DFT results

## orthorhombic Ti3Mo5N8 (space group Pmm2, #25), under uniaxial strain of -1.5% in the [001] direction
DFT-r2SCAN results
lattice parameter a: 2.873 Å
b lattice parameter: 11.20 Å
c-axis length: 4.870 Å
D_calc: 7.789 g/cm³
⟨d_NN⟩: 2.136 Å
distance from titanium to the closest atom in its first coordination shell: 2.120 Å

## orthorhombic Mg2CuO3 (space group Immm, #71), under uniaxial strain of +1.6% in the [010] direction
DFT-PBE results
lattice parameter a: 3.003 Å
b lattice parameter: 4.311 Å
c-axis length: 8.982 Å
D_calc: 4.575 g/cm³
⟨d_NN⟩: 2.113 Å
distance from magnesium to the closest atom in its first coordination shell: 2.104 Å

## tetragonal RbBa4Sb3O (space group I4/mcm, #140)
DFT-PBE results
lattice parameter a: 9.054 Å
c-axis length: 16.66 Å
D_calc: 4.942 g/cm³
⟨d_NN⟩: 2.886 Å
distance from oxygen to the closest atom in its first coordination shell: 2.546 Å
d_max from O to its first coordination shell: 2.546 Å
experiment: a = 8.937 Å (X-ray diffraction)

## NbW3C2N2 (space group Pmm2)
DFT-PBEsol results
lattice parameter a: 2.904 Å
b lattice parameter: 5.654 Å
c-axis length: 5.022 Å
D_calc: 14.03 g/cm³
⟨d_NN⟩: 2.179 Å

## monoclinic Ag5CrSi2O8 (space group C2, #5)
PBE+U results
lattice parameter a: 7.511 Å
b lattice parameter: 8.837 Å
c-axis length: 6.930 Å
lattice parameter β (conventional cell): 90.30 deg

## Ti2Pt2SiGe (space group P-4m2), +1.6% biaxial strain in the (001) plane
DFT-PBE results
lattice parameter a: 4.267 Å
c-axis length: 11.67 Å
D_calc: 9.167 g/cm³
⟨d_NN⟩: 2.574 Å
distance from platinum to the closest atom in its first coordination shell: 2.553 Å
d_max from Pt to its first coordination shell: 2.615 Å

## monoclinic MgHgTe10 (space group C2/m, #12)
DFT-PBEsol results
lattice parameter a: 10.87 Å
b lattice parameter: 8.013 Å
c-axis length: 8.980 Å
D_calc: 6.599 g/cm³
⟨d_NN⟩: 2.833 Å
lattice parameter β (conventional cell): 105.0 deg

## monoclinic TiSi3O8 (space group C2, #5), under 9 GPa pressure
DFT-PBEsol results
lattice parameter a: 6.596 Å
b lattice parameter: 6.458 Å
c-axis length: 6.298 Å
D_calc: 3.221 g/cm³
⟨d_NN⟩: 1.635 Å
⟨d⟩ from the Ti site to its 4 NNs: 1.805 Å

## Li2Zn2PAs (space group R3m), +3.6% biaxial strain in the (0001) plane
DFT-PBE results
lattice parameter a: 4.295 Å
c-axis length: 20.01 Å
D_calc: 3.903 g/cm³
⟨d_NN⟩: 2.519 Å
distance from zinc to the closest atom in its first coordination shell: 2.455 Å
d_max from Zn to its first coordination shell: 3.015 Å

## orthorhombic PtNiGeSi (space group Pmn2_1, #31), under uniaxial strain of +2% in the [010] direction
DFT-PBE results
lattice parameter a: 3.491 Å
b lattice parameter: 5.705 Å
c-axis length: 5.905 Å
D_calc: 10.01 g/cm³
⟨d_NN⟩: 2.425 Å
distance from nickel to the closest atom in its first coordination shell: 2.381 Å

## trigonal WMo3N4 (space group P-3m1, #164), under uniaxial strain of -2.25% in the [0001] direction
DFT-r2SCAN results
lattice parameter a: 2.864 Å
c-axis length: 11.21 Å
D_calc: 11.01 g/cm³
⟨d_NN⟩: 2.151 Å
distance from nitrogen to the closest atom in its first coordination shell: 2.131 Å
d_max from N to its first coordination shell: 2.196 Å

## monoclinic EuScMn4P4 (space group P2/m, #10), under uniaxial strain of +1.6% in the [010] direction
DFT-PBEsol results
lattice parameter a: 6.368 Å
b lattice parameter: 3.796 Å
c-axis length: 6.396 Å
D_calc: 5.806 g/cm³
⟨d_NN⟩: 2.334 Å
distance from phosphorus to the closest atom in its first coordination shell: 2.219 Å

## tetragonal RuCoSi4 (space group P4/mmm, #123), under 8 GPa pressure
DFT-PBE results
lattice parameter a: 3.678 Å
c-axis length: 5.915 Å
D_calc: 5.651 g/cm³
⟨d_NN⟩: 2.304 Å
distance from ruthenium to the closest atom in its first coordination shell: 2.449 Å
d_max from Ru to its first coordination shell: 2.449 Å

## monoclinic Sc4AlN5 (space group C2/m, #12), biaxially strained by -1.5% in the (010) plane
DFT-PBE results
lattice parameter a: 10.25 Å
b lattice parameter: 3.162 Å
c-axis length: 7.577 Å
D_calc: 4.288 g/cm³
⟨d_NN⟩: 2.166 Å
distance from aluminum to the closest atom in its first coordination shell: 2.138 Å

## orthorhombic Sr2HfTiO6 (space group Amm2, #38), under uniaxial strain of -1% in the [010] direction
DFT-PBE results
lattice parameter a: 8.019 Å
b lattice parameter: 5.708 Å
c-axis length: 5.835 Å
D_calc: 6.188 g/cm³
⟨d_NN⟩: 2.087 Å
distance from oxygen to the closest atom in its first coordination shell: 1.858 Å

## Ni2Hg6Zn5 (space group I-43m)
DFT-PBE results
lattice parameter a: 9.714 Å